DFT results

r²SCAN predicts that Hf2ZrNi4As4 [Pm, No. 6] has a volume of 16 A^3/atom. r²SCAN gives BaCm(PO4)2 [C2/c] a volume of 13 A^3/atom. r2SCAN+rVV10 gives La5AlS4 [I4/m, No. 87] a volume of 27 A^3/atom. r2SCAN+rVV10 gives C14H20N2O2S [P-1, No. 2] a volume of 9 A^3/atom. r²SCAN gives Ba3In2Ga3 [P63/mmc] a volume of 31 A^3/atom. r²SCAN gives WAl2 [P6422, No. 181] a volume of 15 A^3/atom. r2SCAN+rVV10 predicts that AuGa4Te7 [Pmn21, No. 31] has a volume of 33 A^3/atom. r2SCAN+rVV10 predicts that RaSr4Cl10 [R-3m, No. 166] has a volume of 29 A^3/atom. r²SCAN gives Ba2Ca2Mg3 [Cmmm] a volume of 40 A^3/atom. r2SCAN+rVV10 gives RbCaHgCl5 [C2/c, No. 15] a volume of 31 A^3/atom. r²SCAN gives Cu2Ge [P4/nmm, No. 129] a volume of 14 A^3/atom. r2SCAN+rVV10 predicts that GeS [P4/m, No. 83] has a volume of 25 A^3/atom. In the lab, GeS (Pnma) shows a volume of 20.54 Å³/atom (diffraction).